We ran r2SCAN+rVV10 on the RhNiAl2 (110) surface in #123 (8.3 Å film) and found that its density of states within about 0.2 eV of the Fermi level is 0.436 states/eV per atom.
When the V3B4 (100) surface in #71 (7.4 Å film) is calculated with PBEsol, the surface energy is 4.14 J/m².
We ran PBEsol on Sr3P4 in Fdd2 and found that its volume is 25.2 Å³ per atom. Experimentally, it has a volume of 25.90 Å³/atom (diffraction).
We ran PBE on the (110) facet of GeSe2 (germanium diselenide) in #122 (10.7 Å film) and found that its ionization potential is 6.12 eV.
We ran PBEsol on the wurtzite aluminum phosphide (10-10) surface (16.8 Å film) and found that its surface energy is 0.91 J/m².
We ran PBE on Ga10PN5As4 in #6 and found that its density of states within about 0.4 eV of the Fermi level is 0.098 states/eV per atom and its energy of mixing from Ga5P3As2 and Ga5N3As2 in the R3m structure is 41.90 meV/atom.
When the Na4SSe (101) surface in #123 (7.7 Å film) is calculated with LAK (remark: doubtful: it includes the strain energy of another functional's geometry), the surface energy is 0.30 J/m².
When the (010) surface of CoAl in C2/m (3.9 Å film) is calculated with CHGNet 0.3.0 (machine-learned potential), the surface energy is 1.71 J/m².
We ran PBEsol on Cl_{Se} (3-fold site) in InScSe3 in #194 (16.7% Cl) and found that its lattice constant a is 4.263 Å, its lattice constant c is 16.25 Å, its mean distance from the doped site to its 3 nearest neighbours is 2.461 Å and its change in volume per atom is -2.056 %.
We ran HSE06@PBE on the Ge2N2O (110) surface in #36 (14.8 Å film) and found that its theoretical smallest direct gap is 3.541 eV.
When GaAl5PAs5 in #6 is calculated with vdW-DF-C09, the mean electron effective mass is 0.32 electron masses.
When neutral Sb_{Ga} (site 3 of 3) in Ga3Al2AsSb4 in #8 (30-atom cell) is calculated with PBEsol, the mean outward shift of the defect site's first shell of neighbours is 0.256 Å and the largest shift of a host atom is 0.275 Å.
When Mg_{Mn} in Hf2Mn in #227 (1 in 8) is calculated with LDA (remark: doubtful: it includes the strain energy of another functional's geometry), the substitution energy is 1.85 eV.
When SrPbHfTiO6 in #82 is calculated with PBE (remark: doubtful), the hole mass (harmonic mean over directions) is 1.305 m_e.
We ran PBEsol on neutral V_{Al} (site 1 of 2) in Y2Al3N5 in #166 (40-atom cell, from the pure elements) and found that its formation energy is 8.10 eV.
When TiSiO4 (titanium orthosilicate) in #5 is calculated with PBE+U, the theoretical band gap is 3.84 eV.
When the TaW2Mo2 (100) surface in #12 (19.4 Å film) is calculated with rev-vdW-DF2, the work function is 4.61 eV.
We ran PBE on Zn2SnGeN4 in #7 and found that its lattice constant a is 5.399 Å, its lattice constant b is 6.670 Å, its lattice constant c is 5.699 Å and its β of the conventional cell is 90.06 °.
When neutral V_{Si} (site 4 of 4) in Ge2Si in #156 (48-atom cell) is calculated with PBEsol (remark: doubtful), the net spin moment of the cell is 0.219 μB and the largest spin moment on one atom is 0.030 μB.
We ran PBE on the monoclinic hafnium oxide (010) surface (7.7 Å film) and found that its ionization potential is 3.50 eV.
When the SnPb2CGe2 (100) surface in #119 (8.3 Å film) is calculated with PBE, the work function is 4.32 eV.
We ran WC on neutral Ga_{Te} in a sheet of GaTe (gallium telluride) (36-atom cell) (remark: doubtful) and found that its work function is 4.63 eV.
When HfTeO5 in #62 is calculated with SevenNet-l3i5 (machine-learned potential), the volume is 19.3 Å³ per atom.
We ran PBE+D3 on the (001) surface of KF in Fm-3m (5.4 Å film) and found that its ionization potential is 5.80 eV. Measurements on KF (Fm-3m) find an ionisation energy of 10.44 eV (photoelectric threshold).
We ran PBE on the BaMnCoAs2 (100) surface in #119 (4.0 Å film) and found that its work function is 3.95 eV.
When the Sc2S2Se (100) surface in #119 (5.7 Å film) is calculated with PET-OMAD-S (machine-learned potential), the surface energy is 0.57 J/m².
When the (001) facet of Ag (silver) in #225 (8.0 Å film) is calculated with LDA, the mean distance to the nearest neighbour is 2.799 Å, the distance between the film's outermost nuclei is 5.926 Å and the shortest distance between two atoms is 2.799 Å.
When a 2D form of SnSSe in #8 (2 layers) is calculated with HSE06 (remark: doubtful), the ionization potential is 6.53 eV.
We ran HSE06@PBE on a sheet of CdGeI4 in Pm (1 layer) and found that its ionization potential is 6.30 eV.
When the ZrMoIr2Si2 (100) surface in #31 (3.8 Å film) is calculated with r²SCAN, the surface energy is 2.49 J/m².
When P substituting for O (site 2 of 6) in TaNbO5 in P2/m (1 in 20) is calculated with PBEsol, the net spin moment of the cell is 1 μB and the largest spin moment on one atom is 0.415 μB.
We ran PW91 on In_{Sn} (site 2 of 2) in AgCuNiSn in #25 (25% In) and found that its density of states within about 0.4 eV of the Fermi level is 0.437 states/eV per atom.